First-principles data

Within PBEsol, sinoite (disilicon dinitride oxide) (under 8 GPa) is found to have a unit-cell edge length a of 8.748 Å, a b of 5.341 Å, a lattice parameter c of 4.766 Å, a calculated density of 2.989 g/cm³, an average nearest-neighbor distance of 1.660 Å and a shortest O–neighbor distance in the first coordination shell of 1.626 Å. Experiment gives Si2N2O (Cmc21) a = 8.871, b = 5.491, c = 4.85 Å (diffraction, on the paper's own axes). Experiment gives Si2N2O (Cmc21) at ambient pressure a density of 2.8 g/cm³ (theoretical (fully dense) density).